Simulation summary

CaPtAl in Pnma; r²SCAN; cell length a 7.135 Å; lattice parameter b 4.301 Å; lattice parameter c 7.782 Å; mass per unit volume 7.291 g/cc; mean NN distance 2.700 Å; separation of the closest pair of atoms 2.563 Å; vs experiment: a = 7.158, b = 4.285, c = 7.754 Å (293 K, diffraction, on the paper's own axes)
rhombohedral Mn3Sn2(10-11) surface in #166, 4.5 Å film; PBEsol+DMFT (remark: not the ground state); largest local d moment surviving at long times in the paramagnet 2.371 Bohr magnetons; largest instantaneous d-shell moment m_inst 2.934 Bohr magnetons
ST12 germanium; r²SCAN; cell length a 5.949 Å; lattice parameter c 7.087 Å; vs experiment: a = 5.93, c = 6.98 Å (st12)
rhombohedral sodium lanthanum titanate in #146, neutral Vac_Ti defect (site 1 of 2), 40-atom cell, from the pure elements; DFT-LDA (remark: doubtful: it includes the strain energy of another functional's geometry); E_f 16.0 eV
monoclinic CaMnF6 in #12; SevenNet-l3i5 (machine-learned potential); cell volume per atom 17 Å³ per atom
Al2B4N5As in R3, Zn substituting for Al (site 2 of 2), 1 in 8; optPBE-vdW; net magnetic moment of the simulation cell (spin only) 0.999 Bohr magnetons; maximum site-projected spin moment 0.173 Bohr magnetons
LaY2In3Te6 in C2/m, Bi substituting for Te (site 2 of 2), 1 in 18; HSE; energy of substitution 1.8 eV
triclinic In4AlN2As3 in #1, neutral Vac_As defect (site 1 of 3), 30-atom cell, from the pure elements; r²SCAN; E_f 1.0 eV
tetragonal Ti5Se4 in #87, Ta_Ti defect (12-fold site), 1 in 15; optB88-vdW; electronic density of states near the Fermi level (within about 0.4 eV) 0.734 states/eV per atom
rhombohedral Y2NiZnO6(11-20) surface in #148, 8.1 Å film; HSE; computed E_gap 2.0 eV
tetragonal Nb4N5(110) surface in #87, 4.8 Å film; DFT-LDA; electronic density of states near the Fermi level (within about 0.2 eV) 0.360 states/eV per atom
rhombohedral Sc4CoZnGa2 in #166; DFT-LDA; electronic density of states near the Fermi level (within about 0.4 eV) 0.662 states/eV per atom; spin polarisation in the vicinity of the Fermi level 1.13 %; maximum site-projected spin moment 0.484 Bohr magnetons
orthorhombic KLiCu2Cl4 in #23; HSE; computed largest eigenvalue gap in the neighborhood of the Fermi level 3.706 eV; computed occupied-unoccupied gap 3.706 eV
orthorhombic BaLaCuS3 in #63; WC (remark: doubtful: it includes the strain energy of another functional's geometry); ΔHf -1.8 eV per atom
orthorhombic TiTa6W5 in #71, neutral Ti_W defect (site 1 of 3), 24-atom cell; optB86b-vdW; electronic density of states near the Fermi level (within about 0.4 eV) 0.991 states/eV per atom
rhombohedral SrMg2V2O8 in #160; r²SCAN (remark: doubtful); harmonic mean of the directional hole effective masses 2.020 mₑ